CaAl2Si2, (11-20) film, about 8 Å thick, with Sr for the outermost Ca | hybrid DFT (HSE06) | computed band-gap energy 0.77 eV
SrSnMoO6 (P312), (11-20) surface, 5.3 Å film | DFT (PBEsol) | computed band-gap energy 1.63 eV
zinc-blende AlP (F-43m) | DFT (PBEsol) | computed band-gap energy 1.45 eV; vs measured: band gap 2.5 eV (4 K, excitonic edge of the indirect gap)
SiO2 (Cc), (010) surface, 13.2 Å film | HSE06@PBE | computed band-gap energy 3.50 eV; vs measured: bulk SiO2 (amorphous, fused silica): band gap 9.0 eV (298 K)
Bi2Se2IBr (Pmn21) | rev-vdW-DF2 | computed band-gap energy 1.31 eV
PbSe (Cmcm), free-standing 2D crystal, 3-layer | GLLB-SC | computed band-gap energy 1.91 eV; vs measured: bulk PbSe (Fm-3m): band gap 0.28 eV (direct)
Sc₃S₂N (Immm) | PBE+D2 | computed band-gap energy 0.00 eV
ZrGeO4 (I41/a), (001) surface, 7.9 Å film | HSE06@PBE | computed band-gap energy 5.70 eV
Ga₃AlP₂As₂ (Cm) | DFT (PBE) | computed band-gap energy 1.11 eV
ferroelectric LiNbO3 (R3c) | DFT (PBEsol) | computed band-gap energy 3.46 eV; vs measured: optical gap 3.78 eV (ferroelectric, direct, optical absorption)
RuAl2 (I4/mmm), (100) surface, 4.7 Å film | hybrid DFT (HSE06) | computed band-gap energy 0.00 eV; vs measured: bulk RuAl2 (Fddd): band gap 0.3 eV (polycrystal, 95% dense, Arrhenius fit of resistivity above 500 K)
SnGeSSe, sheet | hybrid DFT (HSE06) (remark: doubtful: the step to a band edge, which was taken from another method's bands, may not hold here) | computed band-gap energy 1.54 eV
alpha-PbF2 (Pnma) | HSE06@PBE | computed band-gap energy 5.65 eV; vs measured: PbF2 (phase not stated): band gap 5.8 eV (300 K)
Al3GaTeSe3 (Cm) | HSEsol | computed band-gap energy 1.62 eV
SnSi₃S₈ (C2) | hybrid DFT (HSE06) | computed band-gap energy 3.35 eV
InGaS₂ (P6₃mc), free-standing 2D crystal, 2-layer | DFT (r2SCAN) | computed band-gap energy 1.86 eV
Ga₈Al₂AsP₃Sb₆ (P1) | DFT (PBE) | computed band-gap energy 0.27 eV
InGaO₃ (R3̄) | DFT (PBE) | computed band-gap energy 1.45 eV; vs measured: InGaO3 (β-Ga2O3 type, C2/m): band gap 3.3 eV (approximate)
TiPtSe3Te (Cm), sheet, 2 layers | rev-vdW-DF2 | computed band-gap energy 0.00 eV
NbAu (Pm-3m) | DFT (PBEsol) | computed band-gap energy 0.00 eV
SnPb₃Se₂S₂ (Pmm2) | DFT (PBEsol) | computed band-gap energy 0.00 eV
zinc-blende GaAs (F4̄3m) | revTPSS | computed band-gap energy 0.56 eV; vs measured: band gap 1.42 eV (300 K, bulk)
NbSiC₂(101̄0) (P6₃mc), 13.9 Å thick | DFT (PBEsol) | computed band-gap energy 0.00 eV
diamond (C), (1 1 1) slab, 10.3 Å thick hydrogen-passivated film | PBE0@PBE | computed band-gap energy 4.06 eV; vs measured: bulk C (diamond, Fd-3m): band gap 5.6 eV (300 K)
CdZnO₂ (Cmmm) | DFT-LDA (remark: doubtful: the gap is so narrow that the bands may be crossed or inverted) | computed band-gap energy 0.13 eV
TiMoTe₃Se, free-standing 2D crystal | hybrid DFT (HSE06) | computed band-gap energy 0.00 eV
CaCd₂As₂ (P3̄m1) | PBE0@PBE | computed band-gap energy 1.43 eV
TaNbAsP(1 0 0) (Imm2), 5.0 Å thick | revPBE | computed band-gap energy 0.00 eV
Li₅TlIn(112̄0) (R3m), 11.4 Å thick | WC | computed band-gap energy 0.00 eV
W₂SeTe₃ (C2/m), free-standing 2D crystal, 2-layer | HSE06@PBE | computed band-gap energy 1.48 eV
InCu₃O₂(0001) (R3̄m), 6.5 Å thick | DFT (PBEsol) | computed band-gap energy 0.87 eV
Bi₄SeS₃I₄ (Pm) | AM05 (remark: doubtful: it relaxed to a cell whose proportions differ from the given one's by over 8%) | computed band-gap energy 1.68 eV